Calculations on Zr_i[0] in LaY14Zr (P4/mmm, #123) (32-atom cell) with DFT-HSE06 yield a DOS within ~0.4 eV of EF of 1.176 states/eV per atom.

Calculations on B_i[0] in MgRh3B (Amm2, #38) (30-atom cell) with optB86b-vdW yield a DOS within ~0.4 eV of EF of 0.599 states/eV per atom.

With r2SCAN+SOC, we obtain for the (100) face of TaPt2Pd (Pmmn, #59) (13.6 Å film) a surface energy of 2.0 J/m2.

Calculations on Sc4GeO8 (C2/m, #12) with SevenNet-0 (machine-learned potential) yield a volume per atom of 12 Å³ per atom.

With DFT-PBEsol, we obtain for Sb_Ge (site 2 of 2) in Y8Ge5S (I-4, #82) (1 in 10) a DOS within ~0.4 eV of EF of 0.671 states/eV per atom.

Calculations on V_Cd[0] (site 3 of 3) in MgCd3S3Se (P3m1, #156) (32-atom cell) with TASK (remark: doubtful) yield a net μ_spin per cell of 0.111 Bohr magnetons and a maximum local spin moment of 0.036 Bohr magnetons.

With DFT-PBEsol, we obtain for Ta3Nb3W2C4 (P3m1) a DOS within ~0.4 eV of EF of 0.378 states/eV per atom.

Calculations on Zr6AlAs2 (P-62m, #189) with DFT-PBEsol (remark: without LO-TO splitting) yield a top zone-centre optical mode of 421 cm^-1.

With PET-MAD-S 1.6 (machine-learned potential), we obtain for Ta4Nb5Rh (P4/mmm, #123) an incompressibility of 139 GPa.

With DFT-r2SCAN, we obtain for the (110) surface of Ir2ZnGa (P4/mmm) (6.4 Å film) a calculated energy gap of 0.0 eV.

Calculations on Cd substituting for Mo in beta-MoB2 (R-3m) (1 in 8) with r2SCAN+SOC yield a DOS within ~0.4 eV of EF of 0.241 states/eV per atom.

Calculations on the (010) face of LaCO (C2/m, #12) (5.9 Å film) with DFT-r2SCAN yield an E_vac − E_CBM of 1.3 eV.

With r2SCAN+SOC, we obtain for La6Au3Cd2Cu10Sn9 (P2, #3) (far pair) a DOS within ~0.4 eV of EF of 0.420 states/eV per atom.

With DFT-HSE06, we obtain for the (001) face of CoVO4 (C2/m, #12) (11.8 Å film) a calculated energy gap of 2.6 eV.

Calculations on NiPdSi2 (P4mm, #99) with TM yield a DOS within ~0.4 eV of EF of 0.294 states/eV per atom and a mixing energy relative to NiSi and PdSi in the Pmmn structure of 44.33 meV per atom.

Calculations on PtIn (Pm-3m, #221) with optB88-vdW yield a calculated energy gap of 0.0 eV.

With DFT-HSE06, we obtain for a neutral In-on-Pt antisite (next to 4 In and 8 Pt) in WPt6In (P4/mmm) (32-atom cell) a DOS within ~0.4 eV of EF of 0.523 states/eV per atom.

With r2SCAN+SOC, we obtain for H_i[0] in Nb2IrSi2 (C2/m, #12) (30-atom cell) a DOS within ~0.4 eV of EF of 0.435 states/eV per atom.

Calculations on BaAg2Al (P63/mmc) with DFT-PBEsol yield a lowest Γ-point phonon frequency excluding acoustic modes (imaginary reported as negative) of 35.09 cm^-1.

Calculations on Se_Hg[0] (site 3 of 3) in CdHg6SeTe6 (Imm2, #44) (28-atom cell) with DFT-r2SCAN yield a calculated energy separation between the highest filled and lowest empty states of 0.183 eV.

Calculations on the (11-20) face of Rh3Cu (R-3m, #166) (8.0 Å film) with DFT-HSE06 (remark: doubtful: it includes the strain energy of another functional's geometry) yield a surface energy of 2.3 J/m2.

Calculations on the (11-20) face of MgCdSeTe (R3m, #160) (8.8 Å film) with PET-MAD-S 1.6 (machine-learned potential) yield a surface energy of 0.3 J/m2.

With DFT-HSE06, we obtain for the (110) surface of ScNbO4 (C2/m) (7.4 Å film) a calculated min. direct gap of 5.489 eV. When bulk ScNbO4 (monoclinic wolframite-type, P2/c) is measured, the band gap is 4.8 eV (powder, UV-vis diffuse reflectance).

Calculations on V_W[0] (site 1 of 3) in TaNb2W3C3 (P3m1, #156) (36-atom cell) with SG4 yield a DOS within ~0.4 eV of EF of 0.399 states/eV per atom.